| Formula | Space group | System | Method | Remark | Result | experiment |
|---|---|---|---|---|---|---|
| Sc₂TeS₂ | Immm, orthorhombic | - | r²SCAN | - | mean atomic volume 25 Å³/atom | - |
| Dy3GaS6 | Cmc21 | (110) surface | r2SCAN+rVV10 | - | specific surface energy 0.8 J m⁻² | - |
| Cs₂S₂O₆ | P6₃mc, hexagonal | - | HSE06 | - | theoretical energy gap 7.0 eV | - |
| silver cadmium indium sulfide (AgCd₂InS₄) | Cm, monoclinic | - | r2SCAN+rVV10 | - | aa component of the lattice thermal conductivity tensor at 300 K (BTE with r2SCAN force constants) 0.96 W m⁻¹ K⁻¹; component of the lattice thermal conductivity tensor along b at 300 K (DFT-r2SCAN, BTE) 1.50 W m⁻¹ K⁻¹; lattice thermal conductivity along [001] at 300 K obtained by solving the BTE with r2SCAN force constants 0.96 W m⁻¹ K⁻¹; phonon mean-free-path at a normalised accumulated thermal conductivity of 0.5 at 300 K (Peierls–Boltzmann equation, r²SCAN) 7.0 nm; κL (avg., isotopically pure, 300 K, r2SCAN-BTE) 1.14 W m⁻¹ K⁻¹; Γ_4ph/Γ_total of heat-carrying phonons at 300 K (r2SCAN, BTE) 36.6 % | - |
| platinum aluminum oxide (Pt₂AlO₆) | Pnnm, orthorhombic | - | r²SCAN | - | maximum local magnetic moment 0.14 μB; magnetization 0.12 T; absolute spin polarisation at the Fermi level 98 % | - |
| niobium silicide (NbSi) | Pnma, orthorhombic | (211) surface plane | r²SCAN | - | specific surface energy 1.6 J m⁻² | - |
| indium vanadium oxide (In₃VO₆) | R3̄, rhombohedral | - | r2SCAN+U | without LO-TO splitting | highest-frequency Γ mode without LO–TO splitting 663 cm-1 | - |
| rubidium tin oxide (Rb₈SnO₆) | P6₃cm, hexagonal | - | r²SCAN | - | formation energy from the elements -1.4 eV per atom | - |
| hexagonal Mn₃Ga | - | - | r²SCAN | - | E(lowest collinear) − E(noncollinear) 76.8 meV per magnetic atom; energy gain of noncollinear order at fixed geometry 88.5 meV per magnetic atom; E(lowest coplanar or collinear) − E(noncoplanar) 0.0 meV per magnetic atom; E(trial's own order) − E(lowest order found, collinear or not) 76.8 meV per magnetic atom; angle between the nearest non-collinear spins 120 deg; net magnetic moment per magnetic atom with unconstrained spin directions 0.00 μB | - |
| BaMn(AsO₄)₂ | C2/m, monoclinic | - | r2SCAN+U | - | ρ 4.65 g/cm³; formation energy ΔEcp relative to the most competing phases 3 meV/atom | - |
| Ga₄Se₃S | P6₃mc, hexagonal | - | r2SCAN+rVV10 | - | bulk modulus B 33 GPa | - |
| zirconium tantalum carbide (Zr₃Ta₂C₅) | R3̄m, rhombohedral | - | linear response in r2SCAN | - | electron-phonon coupling strength 0.56 | - |
| B1 PbS | - | - | HSE06 | - | HSE06 maximum zone-center phonon frequency without the non-analytical term correction 38 cm-1; maximum IR mode intensity calculated with HSE06 2071 km/mol per formula unit; volume-normalized sum of all IR mode intensities calculated with HSE06 39.05 km/mol per Å³; relative contribution of the most intense peak to the total infrared intensity at the HSE06 level 100 %; strongest IR-active phonon frequency from the HSE06 hybrid functional 38 cm-1 | highest zone-centre phonon 65 cm⁻¹ (at 300 K) |
| luzonite Ga3AlAs4 | P-43m | - | HSE06 | - | formation energy from the elements -0.5 eV per atom | - |
| sodium zirconium selenide (Na₂ZrSe₃) | C2/m, monoclinic | gap: HSE06, wavelength: 589, thickness: 500 | r2SCAN with independent particles and HSE06's gap, at 589 nm | - | refractive index n at 589 nm (below the direct band gap) 2.975; birefringence at 589 nm (if below the direct band gap) 0.363 | - |
| shandite-type Pd₃Pb₂S₂ | - | - | r2SCAN+rVV10 | - | net magnetization 0.0 Bohr magnetons per atom | - |